We ran GFN1-xTB (tight binding) on rhombohedral InAl6P6As (#160) and found that its volume is 22 Å³/atom. We ran PET-OMat-S (machine-learned potential) on tetragonal BaAu2Ga2 intermetallic (#139) (+1.5% uniaxial strain along [001]) and found that its lowest optical phonon at the zone centre (negative if imaginary) is 51.35 cm⁻¹. We ran PBEsol on tetragonal TaP (tantalum phosphide) (#109) and found that its lowest optical phonon at the zone centre (negative if imaginary) is 144.0 cm⁻¹. When rhombohedral CdAt2 (#166) (at 2 GPa) is calculated with rVV10, the volume is 37 Å³/atom. When tetragonal La3O4I (#123) is calculated with PET-MAD-S 1.6 (machine-learned potential), the volume is 21 Å³/atom. We ran HSE06 on monoclinic Ge (#12) and found that its volume is 24 Å³/atom. In the lab, Ge (Fd-3m) shows a volume of 22.64 Å³/atom (298 K, diffraction). When tetragonal Zn2SnSe4 (zinc tin selenide) (#82) (at 1.5 GPa) is calculated with HSE06, the computed band gap is 1.8 eV. When hexagonal CuAgBi intermetallic (#186) is calculated with PET-OMAD-S (machine-learned potential) (remark: doubtful: it relaxed to a cell whose proportions differ from the given one's by over 8%), the elastic constant C44 is 1.46 GPa and the Poisson's ratio (Hill average) is 0.460. We ran PBEsol on trigonal GeSn6C (#156) (+2.4% biaxial strain in the (0001) plane) and found that its volume is 29 Å³/atom. When orthorhombic K2Li4PSb (#25) is calculated with PBEsol, the hole mass (harmonic mean over directions) is 0.374 m_e, the shear modulus (Hill average) is 12.64 GPa, the Young's modulus (Hill average) is 31.47 GPa, the Poisson's ratio (Hill average) is 0.245 and the longitudinal speed of sound in a polycrystal is 4.093 km/s. We ran PET-OMat-S (machine-learned potential) on tetragonal Ta3Si4 (tantalum silicide) (#139) and found that its lowest optical phonon at the zone centre (negative if imaginary) is 93.47 cm⁻¹. When cubic Ca2Rh intermetallic (#225) is calculated with HSE06, the density of states within about 0.2 eV of the Fermi level is 0.605 states/eV per atom and the mean Fermi velocity is 5.299 10⁵ m/s. When tetragonal Sc2Al2BiSb (scandium aluminum bismuth antimonide) (#107) is calculated with r2SCAN+rVV10, the density of states within about 0.2 eV of the Fermi level is 0.405 states/eV per atom. We ran HSE06 on wadsleyite (Mg2SiO4) and found that its computed smallest direct gap is 6.665 eV. In experiments on Mg2SiO4 (forsterite, olivine, Pnma), the band gap is 8.8 eV (approximate). When omega-phase Ti is calculated with r2SCAN+rVV10, the volume is 17 Å³/atom. In experiments on Ti (P63/mmc), the volume is 17.66 Å³/atom (diffraction). We ran rVV10 on ZrMoSe2Te2 (P3m1) and found that its formation energy is -0.6 eV/atom. When monoclinic MgVO2 (magnesium vanadium oxide) (#12) (+1% uniaxial strain along [100]) is calculated with PBEsol+DMFT, the largest lasting moment of a d shell in the paramagnet is 2.887 μB and the largest instantaneous moment of a d shell is 2.966 μB. We ran r²SCAN on tetragonal TiMo5Pt2 intermetallic (#115) and found that its formation energy is -0.2 eV/atom. We ran PET-OMat-S (machine-learned potential) on rhombohedral Cd2SeTe (#160) and found that its volume is 33 Å³/atom. We ran PBEsol on cubic Ba2CuSeO6 (#225) and found that its lowest optical phonon at the zone centre (negative if imaginary) is 73.28 cm⁻¹. We ran r²SCAN on orthorhombic SiSeO (#24) and found that its density is 3.293 g/cm³, its mean distance to the nearest neighbour is 1.846 Å, its lattice constant a is 4.809 Å, its lattice constant b is 6.061 Å, its lattice constant c is 8.516 Å and its mean distance from O to its 2 nearest neighbours is 1.639 Å. We ran r2SCAN+rVV10 on monoclinic NaO2F2 (#12) and found that its computed band gap is 0.0 eV. When tetragonal LaZr2NbO8 (lanthanum zirconium niobium oxide) (#82) is calculated with SevenNet-0+D3(BJ) (machine-learned potential) (remark: without LO-TO splitting), the highest zone-center phonon is 756 cm-1. We ran PBEsol on half-Heusler LuNiBi and found that its bulk modulus is 95 GPa. We ran optPBE-vdW on hexagonal MnGa2 intermetallic (#191) and found that its formation energy is 0.2 eV/atom. When TiZr3 (Pm-3m) is calculated with WC, the volume is 21 Å³/atom. When Ba4BiAs3O10 (P1) is calculated with r²SCAN, the electron effective mass is 1.18 m_e. When rhombohedral Cs3Au3P2 (cesium gold phosphide) (#166) (+1.5% uniaxial strain along [11-20]) is calculated with HSE06, the computed smallest direct gap is 1.802 eV, the energy relative to the unstrained cell is 0.274 meV/atom and the uniaxial stress, positive in tension is 0.173 GPa. When trigonal NaInGeF6 (#149) (on the lattice of NaInSnF6) is calculated with rSCAN, the computed smallest direct gap is 4.417 eV. We ran LDA on Mg2PtAg (Fm-3m) and found that its density of states within about 0.2 eV of the Fermi level is 0.307 states/eV per atom and its mean Fermi velocity is 10.56 10⁵ m/s. When monoclinic Sn3Se2I2 (#12) is calculated with r²SCAN, the volume is 36 Å³/atom. When cubic Ta2WTi intermetallic (#225) (on the lattice of Ta2WRu) is calculated with HSE06 (remark: doubtful), the mean Fermi velocity is 5.701 10⁵ m/s.